According to HSE06+D3(BJ), the monoclinic LiAsSe2 (110) surface (space group C2/m, monoclinic) (10.9-Å-thick slab) has a computed lowest direct bandgap of 0.940 eV. Experiment gives bulk LiAsSe2 (Cc) a band gap of 1.11 eV (powder).
According to PBE0@PBE, the (010) surface of Sr2HfO4 (space group Pbam) (10.3 Å film) has a computed lowest direct bandgap of 5.066 eV.
At the r2SCAN+rVV10 level, a 2D sheet of 2H-tin(IV) sulfide (space group P-3m1, trigonal) (N = 4 layers) shows a computed lowest direct bandgap of 2.012 eV. Experiment gives bulk SnS2 (CdI2 type, P-3m1) a smallest direct gap of 2.88 eV (single crystal, forbidden direct transitions, optical absorption).
At the HSE06@PBE level, a sheet of β-GaS (space group P63/mmc) (2 layers) shows a computed lowest direct bandgap of 3.106 eV. Measurements on bulk GaS (P63/mmc) find a smallest direct gap of 2.83 eV (single crystal, 298 K, E0 reflection peak at zone centre, possibly excitonic, same for both polarizations).
At the PBE+D3(BJ) level, the tetragonal LiCuH2 (110) surface (space group I-42d, tetragonal) (6.0-Å-thick slab) shows a computed lowest direct bandgap of 2.306 eV.
At the PBE+D3(BJ) level, a 2D sheet of monoclinic BiSbTe3 (space group Cm, monoclinic) (1L) shows a computed lowest direct bandgap of 1.052 eV.
At the r2SCAN meta-GGA level, the H4NF-I (10-10) surface (7.5-Å-thick slab) shows a computed lowest direct bandgap of 6.489 eV.
According to HSE06@PBE, the (001) surface of GeSiO4 (space group P21) (14.3 Å film) has a computed lowest direct bandgap of 4.700 eV.
According to HSE06@PBE, trigonal MoSeTe (space group P3m1, trigonal) has a computed lowest direct bandgap of 1.315 eV.
At the HSE06 hybrid DFT level, bulk Janus 3R-MoSSe shows a computed lowest direct bandgap of 2.119 eV.
According to HSE06@PBE, a 2D sheet of monoclinic SnPtS2Se2 (space group P2/m, monoclinic) (1L) has a computed lowest direct bandgap of 2.273 eV.
According to rVV10, the monoclinic Y2Sc3AlN6 (010) surface (space group C2/m, monoclinic) (9.7-Å-thick slab) has a computed lowest direct bandgap of 0.666 eV.